crystal; symmetry; system; method; calculated bandgap energy [eV]; observed
InGaPAs; Pmn21; -; PBE; 0.27; -
Cd8S5Se3; P3m1; -; HSE06@PBE; 1.56; -
antiperovskite Li3OBr; Pm-3m; -; GW (G₀W₀@PBE); 6.38; -
LaYO3; P3m1; biaxial ε_∥ = -3.6%, (0001) plane; r2SCAN; 4.65; -
c-BAs; -; -; HSE06; 1.91; band gap 1.83 eV (zincblende, single crystal, UV-Vis transmission)
NbWMoC3; P3m1; -; r2SCAN; 0.00; -
Ru3IrO8; C2/m; +1.5% biaxial strain in the (001) plane; PBE; 0.00; -
Au2PbS3; Cc; +0.5% uniaxial strain along [010]; HSE06@PBE; 0.83; -